When an As-on-Si substitution (AsSi) in Hf2 S1 Se3 Si4 Zr2 (Cm) (1 in 16) is calculated with PET-OMat-S (machine-learned potential), the substitution energy is 0.02 eV.

We ran RPBE on a Cu-on-Mn substitution (CuMn) in Mg1 Mn1 Se1 Te1 (Pm) (1 in 8) (remark: doubtful: it includes the strain energy of another functional's geometry) and found that its substitution energy is 0.67 eV.

When the (1 1 0) face of cubic CdS (F4̄3m) (8.3 Å film) is calculated with LDA, the electron affinity is 4.66 eV. Experiment gives CdS (P63mc) an electron affinity of 4.5 eV (n-type).

When a Hf-on-Na substitution (HfNa) in Al1 Ge1 Na1 (P4/nmm) (25% Hf) is calculated with revPBE, the density of states within about 0.4 eV of the Fermi level is 0.441 states/eV per atom.

We ran PBEsol+D3(BJ) on a 2D sheet of Br2 Cd1 Cl2 Mg1 (Cm) (2 layers) (remark: doubtful) and found that its electron affinity is 3.88 eV.

When a S-on-P substitution (SP) in Al2 N1 P1 (R3m) (1 in 7) is calculated with PBEsol, the theoretical gap between filled and empty levels is 0.000 eV.

When Hg2 S1 Se1 Te2 Zn2 (Pm) is calculated with Stillinger-Weber (force field), the volume is 26.7 Å³ per atom.

When the (0 1 0) face of Al2 As3 Ga1 (Imm2) (12.2 Å film) is calculated with r²SCAN, the mean distance to the nearest neighbour is 2.439 Å, the distance between the film's outermost nuclei is 10.51 Å and the shortest distance between two atoms is 2.420 Å.

We ran LDA on a neutral missing Sb atom (VSb) in Al2 As1 Sb1 (R3m) (28-atom cell, from the pure elements) (remark: doubtful: it includes the strain energy of another functional's geometry) and found that its formation energy is 3.49 eV.

We ran MACE-MPA-0 (machine-learned potential) on As4 Ga1 In4 P1 (I4̄m2) and found that its formation energy is -0.25 eV per atom.

We ran PBEsol on the (1 0 0) face of N5 Nb2 Ta2 Ti1 (C2/m) (6.9 Å film) and found that its density of states within about 0.2 eV of the Fermi level is 0.438 states/eV per atom.

When a Sb-on-Sn substitution (SbSn) (site 2 of 2) in Bi2 Se7 Sn4 (C2/m) (12.5% Sb) is calculated with r²SCAN, the density of states within about 0.4 eV of the Fermi level is 0.157 states/eV per atom.

When a Cu-on-Fe substitution (CuFe) in a sheet of Br2 Fe1 (25% Cu) is calculated with PBE, the density of states within about 0.4 eV of the Fermi level is 0.898 states/eV per atom, the spin polarisation near the Fermi level is -81.81 %, the net spin moment of the cell is 13 μB and the largest spin moment on one atom is 3.581 μB.

We ran rigid-ion Morse (force field) on SnGeSi2O8 (P1) and found that its volume is 21.9 Å³ per atom.

When the (1 0 0) face of Cd2 S2 Se1 Zn1 (I4̄m2) (6.1 Å film) is calculated with PBEsol, the electron affinity is 4.07 eV.

When a neutral Te-on-Ti antisite in a sheet of TiSTe (under +3% of biaxial strain in its plane, 36-atom cell) is calculated with AM05, the density of states within about 0.4 eV of the Fermi level is 0.383 states/eV per atom.

When In1 N4 Sc3 (P4/mmm) is calculated with PBE, the lattice constant a is 3.220 Å and the lattice constant c is 9.176 Å.

We ran PW91 on As substituting for Ge in GeSi3 (P3m1) (under -1.5% of biaxial strain in the (0001) plane, 1 in 9) (remark: doubtful: it includes the strain energy of another functional's geometry) and found that its substitution energy is 0.48 eV.

We ran HSE06 on the (11-20) surface of B3BiAsSb (P3m1) (3.7 Å film) and found that its theoretical band gap is 1.71 eV.

When the (0 0 1) face of Co1 Fe2 Mn1 Ni2 (P2/m) (6.1 Å film) is calculated with LDA (remark: doubtful), the spin polarisation near the Fermi level is -31.78 %.

We ran PET-MAD-S 1.6 (machine-learned potential) on the (0 0 1) face of rutile GeO₂ (P4₂/mnm) (5.8 Å film) and found that its surface energy is 1.27 J/m².

When Ti3InN4 (Pm-3m) is calculated with PBEsol, the density of states within about 0.4 eV of the Fermi level is 0.453 states/eV per atom.

We ran LDA on a neutral missing In atom (VIn) in Al1 B2 In1 P4 (R3m) (32-atom cell) and found that its density of states within about 0.4 eV of the Fermi level is 0.150 states/eV per atom.

We ran RPBE on the (11-20) surface of TiSiC2 (P63mc) (8.0 Å film) (remark: doubtful: it includes the strain energy of another functional's geometry) and found that its surface energy is 1.71 J/m².

When Ge1 Si5 (Imm2) is calculated with HSE06, the theoretical smallest direct gap is 1.675 eV.

We ran r²SCAN on the (0 0 1) face of Pt1 Sn4 (Ccce) (6.4 Å film) and found that its work function is 4.25 eV. Experimentally, Pt1 Sn4 (orthorhombic Pt1 Sn4, Ccce) has a work function of 4.7 eV (film, (010) face, photoemission secondary electron cut-off).

We ran PBE+D3 on a neutral missing Si atom (VSi) in Ca1 Si2 (P4₃32) (24-atom cell, Si-rich) (remark: doubtful: it includes the strain energy of another functional's geometry) and found that its formation energy is 0.94 eV.

We ran PET-OMAD-S (machine-learned potential) on a neutral Ta interstitial in Zr2TaC (P63/mmc) (32-atom cell, from the pure elements) and found that its formation energy is 2.20 eV.

We ran PBEsol on the (0 1 0) face of Al1 As3 Ga1 In1 (Imm2) (4.2 Å film) and found that its electron affinity is 3.95 eV.

We ran PBE on VNbN2 (Cmc21) and found that its theoretical band gap is 0.00 eV.

We ran r²SCAN on the (1 0 1) face of Ni1 Ru1 Si4 (P4/mmm) (12.7 Å film) (remark: doubtful: it includes the strain energy of another functional's geometry) and found that its surface energy is 1.07 J/m².

We ran r²SCAN on a neutral Al-on-Ga antisite (AlGa) (site 2 of 2) in Al1 As5 Ga2 In2 (Cm) (30-atom cell, from the pure elements) and found that its formation energy is -0.36 eV.